| crystal | space group | case | theory | remark | result | expt. |
|---|---|---|---|---|---|---|
| orthorhombic hafnium(IV) silicate | Cmmm, no. 65 | (010) slab, 13.1-Å-thick slab | HSE06@PBE | - | calculated bandgap energy 3.58 eV | bulk HfSiO4 (amorphous): band gap 6.0 eV |
| graphite (carbon) | P6$_{3}$/mmc, no. 194 | freestanding sheet, layer count 4 | rev-vdW-DF2 | doubtful | work function Φ 4.47 eV | C (monolayer graphene, P63/mmc): work function 4.62 eV (monolayer, photoemission low kinetic energy cutoff) |
| titanium monosulphide | - | (11$\bar{2}$0)-oriented film, ≈8-Å-thick layer | r²SCAN | - | density of states N(E) averaged over approximately E$_{F}$ ± 0.2 eV 0.666 states/eV per atom | - |
| trigonal ordered Sn$_{0.25}$Ge$_{0.75}$ | P3m1, no. 156 | - | AM05 | - | density of states N(E) averaged over approximately E$_{F}$ ± 0.4 eV 0.124 states/eV per atom | - |
| monoclinic ordered Ge$_{0.8}$Si$_{0.2}$ | C2/m, no. 12 | (100) slab, film thickness: 17.4 Å, termination: H | PET-OMat-S (machine-learned potential) | - | surface energy referenced to the bulk and molecular H$_{2}$ 0.308 J m⁻² | - |
| TiP2O7 | Pa-3 | As substituting for P, 1 in 8 | GGA-PBEsol | - | cell length a 8.176 angstrom; average distance from the dopant site to its 4 nearest neighbors 1.701 angstrom; relative change in mean atomic volume 0.491 % | - |
| tetragonal TiPt$_{8}$ | I4/mmm, no. 139 | (001) slab, 7.9-Å-thick slab | GGA-PBE | - | surface energy σ 2.05 J m⁻² | - |
| rhombohedral Bi$_{3}$Se$_{4}$ | R$\bar{3}$m, no. 166 | antimony incorporated on the bismuth sublattice (site 1 of 2), substituted fraction x = 1/12 | PBE+D3 | doubtful: it includes the strain energy of another functional's geometry | substitution energy 0.36 eV | - |
| D022 vanadium trialuminide | I4/mmm, no. 139 | indium incorporated on the aluminum sublattice (site 1 of 2), substituted fraction x = 1/27 | revPBE | doubtful: it includes the strain energy of another functional's geometry | substitution energy 1.28 eV | - |
| trigonal WMoS$_{2}$Te$_{2}$ | P3m1, no. 156 | - | rev-vdW-DF2 | - | calculated HOMO-LUMO energy gap ΔE$_{HL}$ 0.000 eV | - |
| monoclinic WMo$_{3}$Te$_{6}$S$_{2}$ | Pm, no. 6 | - | r²SCAN | doubtful: it includes the strain energy of another functional's geometry | alloy formation enthalpy from the Pmm2 parent compounds WMo$_{3}$Te$_{8}$ and WMo$_{3}$S$_{8}$ 29.41 meV per atom | - |
| wurtzite ZnTe | P63mc | (10-10) surface, 14.8 Å film | GGA-PBE | - | calculated lowest direct bandgap 1.621 eV | ZnTe (P63mc): band gap 2.3 eV (nanostructure, micro-photoluminescence of single nanowires at room temperature) |
| tetragonal Mg$_{2}$SnSiN$_{4}$ | I$\bar{4}$, no. 82 | copper incorporated on the magnesium sublattice (site 1 of 2), substituted fraction x = 1/8 | LDA | - | M$_{tot}$ per cell 1 Bohr magnetons; largest on-site spin moment 0.433 Bohr magnetons | - |
| zincblende Si$_{0.5}$Ge$_{0.5}$ | - | (110) slab, film thickness: 9.8 Å, termination: H | LAK | - | electron affinity 3.10 eV | - |
| InGaAlAs3 | P3m1 | neutral Al-on-Ga antisite, 24-atom cell | HSE06@PBE | - | calculated largest energy gap near the Fermi level 1.076 eV; calculated HOMO-LUMO energy gap ΔE$_{HL}$ 1.076 eV | - |
| CsCl-type rubidium iodide | Pm$\bar{3}$m, no. 221 | (110) slab, 12.3-Å-thick slab | PBE+D4 | - | electron affinity 1.70 eV | RbI (Fm-3m): electron affinity 1.2 eV |
| rhombohedral LaAuO$_{2}$ | R$\bar{3}$m, no. 166 | nickel incorporated on the gold sublattice, 25% Ni doping | HSE | - | calculated HOMO-LUMO energy gap ΔE$_{HL}$ 1.392 eV; M$_{tot}$ per cell 1 Bohr magnetons; largest on-site spin moment 0.978 Bohr magnetons | - |
| tantalum(III) nitride | - | (11$\bar{2}$0)-oriented film, about 7 Å thick, with vanadium in place of the outermost tantalum | LDA | - | ⟨d$_{NN}$⟩ 2.061 angstrom; thickness between the outermost atoms 5.354 angstrom; first-neighbor distance from a substitutional site to the film's host atoms 1.933 angstrom | - |
| monoclinic MgCd$_{2}$ZnTe$_{4}$ | Cm, no. 8 | - | MACE-MPA-0 (machine-learned potential) | - | E$_{form}$ -0.58 eV atom⁻¹ | - |
| GaBP2 | P3m1 | (11-20) surface, 7.0 Å film | GGA-PBEsol | - | ionization potential 5.18 eV | - |
| monoclinic ordered Ta$_{0.5}$Nb$_{0.5}$Al$_{3}$ | C2/m, no. 12 | neutral aluminum-site vacancy (next to 8 Al, 3 Nb and 1 Ta), 24-atom simulation cell | r²SCAN | - | density of states N(E) averaged over approximately E$_{F}$ ± 0.4 eV 0.365 states/eV per atom | - |
| rhombohedral Cu$_{3}$NbSeS$_{3}$ | R3m, no. 160 | - | GGA-PBE | - | v$_{L}$ (polycrystal) 4.028 km s⁻¹; polycrystalline transverse sound velocity 2.375 km s⁻¹; Debye temperature from elastic constants 280.6 K | - |
| orthorhombic ordered Nb$_{0.5}$Ta$_{0.5}$ | Cmmm, no. 65 | (100) slab, 8.2-Å-thick slab | GGA-PBEsol | - | density of states N(E) averaged over approximately E$_{F}$ ± 0.2 eV 0.907 states/eV per atom | - |
| rhombohedral sodium lutetium sulfide | R$\bar{3}$m, no. 166 | cadmium incorporated on the sodium sublattice, substituted fraction x = 1/7 | PBE+D3 | doubtful: it includes the strain energy of another functional's geometry | substitution energy 2.89 eV | - |
| AgPAsI | Pmm2 | (110) surface, 8.2 Å film | PBE+D3(BJ) | - | work function Φ 5.12 eV | - |
| Na$_{2}$Au$_{3}$ | - | (100)-oriented film, about 7 Å thick, with silver in place of the outermost gold | GGA-PBEsol | doubtful | density of states N(E) averaged over approximately E$_{F}$ ± 0.2 eV 0.332 states/eV per atom | - |
| orthorhombic SnGeSi$_{4}$ | Imm2, no. 44 | (010) slab, film thickness: 4.0 Å, termination: H | HSE06@PBE | - | electron affinity 2.87 eV | - |
| orthorhombic ordered Ta$_{0.5}$Nb$_{0.5}$N | Imm2, no. 44 | (100) slab, 10.1-Å-thick slab | GGA-PBE | - | work function Φ 4.73 eV | - |
| hexagonal In$_{2}$GaAlO$_{6}$ | P$\bar{6}$m2, no. 187 | lead incorporated on the indium sublattice, substituted fraction x = 1/6 | PBEsol+D3(BJ) | doubtful: the moment doesn't fit the electron count, so bands are partly filled on this k-mesh | M$_{tot}$ per cell 0.690 Bohr magnetons; largest on-site spin moment 0.172 Bohr magnetons | - |
| trigonal WSSe | P$\bar{3}$m1, no. 164 | freestanding sheet, layer count 4 | PBE+D3(BJ) | - | ionization potential 4.43 eV | - |
| indium monobismuthide | - | (100)-oriented film, ≈7-Å-thick layer | GGA-PBE | - | density of states N(E) averaged over approximately E$_{F}$ ± 0.2 eV 0.603 states/eV per atom | - |
| Na2PtH6 | Fm-3m | (110) surface, 10.2 Å film | PBE0@PBE | - | electron affinity 1.95 eV | - |